First-principles data

Compound & Symmetry & System & experiment & Method & Remark & Result \\
\hline
H$_4$K$_2$Na$_2$SSe$_3$ & Cm & - & - & PBE0+D3(BJ) & doubtful: it includes the strain energy of another functional's geometry & energy of mixing from KNaH2S2 and KNaH2Se2 in the Pm structure 2.830 meV/atom \\
K2PbPCl & Cmmm & - & - & DFT (PBE) & - & energy of formation -0.66 eV/atom \\
zinc-blende GaSb & F-43m & neutral Ga vacancy, 32-atom cell & - & r2SCAN meta-GGA & doubtful: the moment doesn't fit the electron count, so bands are partly filled on this k-mesh & net spin moment of the cell 0.678 μB; largest spin moment on one atom 0.024 μB \\
MoN$_5$W$_4$ & Amm2 & sulfur replacing nitrogen (site 3 of 5), 10% S-doped & - & DFT (PBE) & - & lattice constant a 2.874 Å; lattice constant b 2.886 Å; lattice constant c 27.04 Å; mean distance from the doped site to its 6 nearest neighbours 2.572 Å; change in volume per atom 8.377 % \\
AlGaSb$_2$ & P3m1 & - & - & DFT (PBEsol) & - & lattice constant a 4.328 Å; lattice constant c 21.40 Å \\
manganese bismuth & P6$_3$/mmc & - & saturation moment per atom = 1.9 μB (NiAs type) & DFT-LDA & - & net moment 1.70 μB/atom \\
Bi$_2$PbSe$_4$ & R$\bar{3}$m & sheet, 2L & - & rev-vdW-DF2 & - & ionization energy 5.75 eV \\
GaAlNAs & P3m1 & neutral Ga vacancy (4-fold site), 32-atom cell, from the pure elements & - & PET-MAD-S 1.6 (machine-learned potential) & - & defect formation energy 0.91 eV \\
HfSnS4 & Imma & (110) surface, 5.1 Å film & - & HSE06@PBE & - & ionization energy 6.62 eV \\
S$_4$SnTi & C2/m & - & - & PBE+D3(BJ) & - & lowest optical phonon at the zone centre (negative if imaginary) -91.11 cm⁻¹ \\
Zn4Te3Se & P-43m & - & - & DFT-LDA & - & hole mass (harmonic mean over directions) 0.171 m_e \\
Au & Im-3m & Mg substituting for Au, 1 in 32 & - & DFT (PBEsol) & - & substitution energy -1.47 eV \\
chalcopyrite AgGaS2 & I-42d & - & volume = 21.30 Å³/atom (diffraction) & DFT (PBEsol) & - & volume 20.9 Å³/atom \\
CdS$_6$Zn$_5$ & P3m1 & neutral sulfur-site vacancy (site 4 of 6), 36-atom supercell, referenced to the pure elements & - & DFT (PBE) & - & defect formation energy 3.51 eV \\
AlC$_4$SiTi$_6$ & P$\bar{6}$m2 & oxygen replacing carbon (site 1 of 2), 1 out of 16 & - & DFT (PBEsol) & - & density of states within about 0.4 eV of the Fermi level 0.332 states/eV per atom \\
Ge$_2$S$_5$Sc$_2$ & P$\bar{3}$m1 & sheet, layer number N = 1 & - & r2SCAN+rVV10 & - & computed band gap 1.11 eV \\